Simulation summary

With LDA, we obtain for InB3N4 in Pmm2 (remark: doubtful: it includes the strain energy of another functional's geometry) a heat of formation of -0.3 eV per atom.
With LDA, we obtain for W2SeTe3 in #6 (uniaxial strain ε = +3% along [010]) a calculated energy gap of 0.0 eV.
Calculations on NbAg in #221 with PBE yield a crystal density of 9.232 g/cm^3, a mean nearest-neighbor separation of 2.863 Å, a unit-cell edge length a of 3.305 Å and an avg. NN distance at the Ag site (8 neighbors) of 2.863 Å.
Calculations on LaPd2Si2 in I4/mmm with LAK yield an average DOS within approximately ±0.2 eV of the Fermi level of 0.459 states/eV per atom.
Calculations on HfZrO4 in #7 (+0.8% isotropic strain within the (001) plane) with HSE06@PBE yield a calculated minimum direct band gap of 6.153 eV.
Calculations on LaScAl2O6 in #164 with r2SCAN yield an electron band mass of 2.33 mₑ.
Calculations on Pb3ZnSnS5 in #107 with PBEsol (remark: doubtful: the gap is so narrow that the bands may be inverted) yield an electron band mass of 0.29 mₑ.
Calculations on HfZrCN in P4/mmm (at 3 GPa) with PBE yield a calculated energy gap of 0.0 eV.
Calculations on Sn4C3Ge in #115 with r2SCAN (remark: without LO-TO splitting) yield a highest phonon wavenumber at q = 0 (without LO–TO splitting) of 574 1/cm.
Calculations on V2Sn2S7Se in #8 (in the ferromagnetic phase) with PBE yield a magnetization M of 0.2 μB per atom.
With PBE, we obtain for Sb2Te3 in R-3m (+1% biaxial strain in the (0001) plane) a calculated energy gap of 0.0 eV. In the lab, unstrained Sb2Te3 (rhombohedral, R-3m) shows a band gap of 0.3 eV.
With PBE, we obtain for EuZn2PAs in #156 (remark: doubtful) an average DOS within approximately ±0.2 eV of the Fermi level of 0.362 states/eV per atom and a spin polarization near the Fermi level of 85.12 %.
With PBE, we obtain for In4PAsSb2 in #156 a volume of 32 Å^3/atom.
With PBE, we obtain for AgAsO3 in C2/c (on the lattice of AgVO3) a calculated energy gap of 0.3 eV.
With HSE06@PBE, we obtain for Mg4CdZnAs4 in #6 a calculated energy gap of 1.1 eV.
Calculations on NiWO4 in #13 (ISPIN = 1) with r2SCAN yield a volume of 10 Å^3/atom. Experimentally, NiWO4 (P2/c) has a volume of 10.65 Å³/atom (diffraction).